Simulation summary

palladium (Pd); AM05; bulk modulus B: 205 GPa [experimental value: bulk modulus = 181 GPa (fcc)]
HZO (HfZrO4) [No. 7], ε_biax = -1% in the (100) plane; DFT (PBEsol); total energy per atom referenced to zero strain: 2.750 meV/atom; average in-plane stress (tensile positive): -3.804 GPa
silicon dioxide (SiO2) [No. 15]; DFT (PBEsol); heat of formation: -2.87 eV per atom [experimental value: SiO2 (phase not stated): formation enthalpy = -910.7 kJ/mol, or -3.146 eV/atom (298 K)]
NiAuSeTe [No. 160], pressurized to 12 GPa; PW91; average Fermi velocity: 5.980 10⁵ m/s
AlGaPSb [No. 156]; r2SCAN meta-GGA; heat of formation: -0.38 eV per atom
cubic zirconium monocarbide, ε_biax = +2.4% in the (110) plane; DFT (PBEsol); volume per atom: 13.2 A^3/atom [experimental value: unstrained ZrC (Fm-3m): volume = 12.98 Å³/atom (298 K, diffraction)]
SnGe [No. 194]; DFT (PBE); ρ: 6.325 g/cm^3; nearest-neighbor distance averaged over all atoms: 2.929 angstrom; lattice constant a: 4.102 angstrom; c-axis length: 6.896 angstrom; shortest interatomic distance involving Sn: 2.929 angstrom
HfFe2BaO6 [No. 123]; DFT (PBEsol); ρ: 8.303 g/cm^3; nearest-neighbor distance averaged over all atoms: 2.007 angstrom; lattice constant a: 3.747 angstrom; c-axis length: 7.455 angstrom; average of the 6 shortest interatomic distances from the Fe site: 1.889 angstrom
Sn3C2Ge [No. 8]; PBE+D3; average DOS within approximately ±0.4 eV of the Fermi level: 0.113 states/eV per atom
3R-MoSSe [R3m]; PBE+D3(BJ); lattice constant a: 3.217 angstrom; c-axis length: 18.46 angstrom; ρ: 6.232 g/cm^3; nearest-neighbor distance averaged over all atoms: 2.444 angstrom
Ni3Cu [No. 221]; DFT (PBEsol); volume per atom: 10.6 A^3/atom
HfSnGeSiO8 [P2]; MACE-MPA-0 (machine-learned potential); heat of formation: -2.48 eV per atom
boron nitride (BN) [No. 187], ε_biax = +1.5% in the (0001) plane; HSE06@PBE; calculated smallest direct gap: 5.729 eV [experimental value: BN (hexagonal (layered), P63/mmc): smallest direct gap = 6.42 eV (film, 300 K, photocurrent excitation spectroscopy)]
copper tantalum selenide (Cu3TaSe4) [No. 215]; DFT (PBEsol); volume per atom: 22.0 A^3/atom
ZrCrCN [No. 123]; DFT-LDA (remark: not the ground state; doubtful: it includes the strain energy of another functional's geometry); heat of formation: -0.63 eV per atom
TiHfPb2O6 [No. 38]; DFT (PBEsol) (remark: doubtful); electron effective mass m*: 0.30 m_0
MoWTaN3 [No. 146]; PW91; average DOS within approximately ±0.2 eV of the Fermi level: 0.504 states/eV per atom
NbTaC2 [No. 187], ε_biax = -1.5% in the (0001) plane; DFT (PBE); lattice constant a: 3.009 angstrom; c-axis length: 11.57 angstrom; ρ: 10.90 g/cm^3; nearest-neighbor distance averaged over all atoms: 2.259 angstrom; minimum first-shell distance around Ta: 2.257 angstrom; maximum first-shell Ta–neighbour separation r_max: 2.263 angstrom
TiSr2GeO6 [No. 225]; rigid-ion Morse (force field); bulk modulus B: 184 GPa
ZnMgO2 [No. 156], P3m1-ordered, unlike-pair fraction 17%; DFT (PBEsol); volume per atom: 11.8 A^3/atom
MgHg2Te3 [I-4m2], -2.4% uniaxial strain along [110]; DFT (PBEsol); lattice constant a: 4.577 angstrom; c-axis length: 19.50 angstrom; ρ: 6.572 g/cm^3; nearest-neighbor distance averaged over all atoms: 2.800 angstrom; minimum first-shell distance around Mg: 2.785 angstrom; maximum first-shell Mg–neighbour separation r_max: 2.785 angstrom
Al2TaNbO8 [Cm], +2% uniaxial strain along [100]; PET-MAD-S 1.6 (machine-learned potential); volume per atom: 12.0 A^3/atom
alpha′-FeCo; DFT (PBE); total magnetic moment per atom: 2.27 μB per atom [experimental value: saturation moment per atom = 2.35 μB (CuZn type, 0 K, ordered state)]
iron(III) oxide (Fe2O3) [No. 167], +2% [11-20] uniaxial strain; DFT (PBEsol); average DOS within approximately ±0.2 eV of the Fermi level: 0.831 states/eV per atom; DOS spin polarization near EF: -80.95 %; highest spin moment of any atom: 0.974 μB [experimental value: unstrained Fe2O3 (hematite, R-3c): ordered moment = 4.9 μB (for Fe, bulk)]
NbV2TiO8 [No. 47]; DFT (PBEsol); volume per atom: 10.4 A^3/atom
AlYN2 [No. 166], with the lattice vectors of YScN2; DFT (PBEsol); nearest-neighbor distance averaged over all atoms: 2.293 angstrom; average of the 6 shortest interatomic distances from the Al site: 2.249 angstrom
ScPb2AsO6 [Fm-3m]; MACE-MPA-0 (machine-learned potential); GH: 69.54 GPa; isotropic Young's modulus in the Voigt–Reuss–Hill (VRH) scheme: 181.3 GPa; single-crystal elastic constant C11: 249.7 GPa; single-crystal elastic constant C12: 106.0 GPa; single-crystal elastic constant C44: 68.05 GPa
Na3Cr3GeO8 [P2/m]; r2SCAN meta-GGA; total magnetic moment per atom: 0.20 μB per atom
HgCdSTe [No. 160]; r2SCAN meta-GGA (remark: without LO-TO splitting); highest optical phonon frequency at Γ: 255 cm⁻¹
Al2InN3 [No. 8], ε_biax = +1% in the (010) plane; DFT (PBEsol); calculated bandgap: 1.47 eV
NbNiS4 [No. 187], (0001) plane strained biaxially by +2.4%, remaining dimensions unchanged; PBE+D3(BJ); nearest-neighbor distance averaged over all atoms: 2.345 angstrom; minimum first-shell distance around Ni: 2.263 angstrom; maximum first-shell Ni–neighbour separation r_max: 2.263 angstrom
AlNbTi2C2 [No. 156], pressurized to 6 GPa; r2SCAN meta-GGA; average DOS within approximately ±0.4 eV of the Fermi level: 0.300 states/eV per atom